{"formula": "InBNP", "sg": "P3m1", "xc": "PBEsol", "lattice constant a [Å]": 3.340, "lattice constant c [Å]": 5.678, "density [g/cm³]": 5.166, "mean distance to the nearest neighbour [Å]": 1.815, "mean distance from P to its 3 nearest neighbours [Å]": 2.056}
{"formula": "zincblende zinc sulfide", "sg": "F-43m", "case": "(110) surface, 3.8 Å thick film", "xc": "HSE06@PBE", "ionization potential [eV]": 7.00, "measured": "ionisation energy 7.5 eV ((110) face, photoemission)"}
{"formula": "chromium silicon telluride", "case": "neutral antisite silicon on the chromium sublattice in a sheet, 30-atom host supercell", "xc": "PBEsol", "work function [eV]": 4.49}
{"formula": "InGaSeS", "case": "sheet", "xc": "r2SCAN", "remark": "doubtful", "ionization potential [eV]": 6.54}
{"formula": "ZrGeSi₄N₈", "sg": "C2/m", "case": "neutral antisite zirconium on the germanium sublattice, 56-atom host supercell", "xc": "LAK", "computed widest gap near the Fermi level [eV]": 1.937, "computed gap between filled and empty levels [eV]": 1.937}
{"formula": "RhAl", "sg": "R-3m", "xc": "rVV10", "volume [Å³/atom]": 13.8}
{"formula": "SnMn₂W", "sg": "Fm-3m", "case": "(110) surface, 4.3 Å thick film", "xc": "r2SCAN", "remark": "doubtful", "density of states within about 0.2 eV of the Fermi level [states/eV per atom]": 1.567}
{"formula": "BiSb5Te9", "sg": "Cm", "case": "sheet, 2 layers", "xc": "r2SCAN+D3(BJ)", "electron effective mass [m_e]": 0.10}
{"formula": "WS3", "sg": "P4/ncc", "xc": "LDA", "remark": "doubtful: it includes the strain energy of another functional's geometry", "formation energy [eV/atom]": -0.46}
{"formula": "Al₂GaIn₂As₅", "sg": "R3m", "xc": "PET-OMAD-S+D3(BJ) (machine-learned potential)", "lowest optical phonon at the zone centre (negative if imaginary) [cm⁻¹]": 30.80}
{"formula": "Cd2SO", "sg": "P4/mmm", "xc": "LDA", "shear modulus (Hill average) [GPa]": 44.04, "Young's modulus (Hill average) [GPa]": 117.3, "Poisson's ratio (Hill average)": 0.332, "longitudinal speed of sound in a polycrystal [km/s]": 4.934, "transverse speed of sound in a polycrystal [km/s]": 2.477, "elastic Debye temperature [K]": 329.7}
{"formula": "Al₄GaIn₃P₆As₂", "sg": "Pm", "xc": "PBE+D3", "remark": "doubtful: it includes the strain energy of another functional's geometry", "energy of mixing from Ga2Al2P3As and In2Al2P3As in the Pm structure [meV/atom]": 9.070}